Computed values

Lu7Pt16Cu8Be in Cm, no. 8 / DFT (r2SCAN) / V/N: 15.9 Å³/atom
ordered Hg0.25Zn0.75Te in I-42m, no. 121 / hybrid DFT (HSE06) / theoretical band-gap energy: 1.63 eV
LaCu3Al2 in Cmmm / DFT (r2SCAN) / bulk elastic modulus: 102 GPa
tungsten silicide (WSi2) in Cccm, no. 66, (101) facet / DFT (r2SCAN) / surface energy γ: 2.40 J m⁻²
Au2TlSn2 in I4/mmm, no. 139 / r2SCAN+rVV10 / crystallographic density Dx: 10.87 g cm⁻³ / energy relative to competing phases: 91 meV per atom / energy of cohesion: 3.40 eV per atom / total density of states (TDOS) at EF: 0.36 per eV per atom
Ba2BeS2F2(001) surface in Ibam, no. 72, atoms: as cut / r2SCAN+rVV10 / ionisation potential from a semi-local functional: 5.79 eV / semilocal electron affinity χ = E_vac − EC: 1.95 eV
Fe2Pt3Al in P2/m, no. 10 / DFT (r2SCAN) / G: 84 GPa / elastic modulus (E): 222 GPa
BaGd7Sc8HO15 in Cm / DFT (r2SCAN) / heat of formation: -2.89 eV per atom
BiAl(AsO3)(BO3) in P21, (001) surface / DFT (r2SCAN) / ionisation energy: 5.89 eV
BaZr3N4 in R-3m, no. 166 / DFT (r2SCAN) / heat of formation: -1.68 eV per atom
HgBeO2 in P21, no. 4 / r2SCAN+rVV10 / bulk elastic modulus: 72 GPa
RbF in P63/mmc / DFT (r2SCAN) / ε∞ (r2SCAN): 1.83 [expt.: RbF (Fm-3m): electronic permittivity 1.96]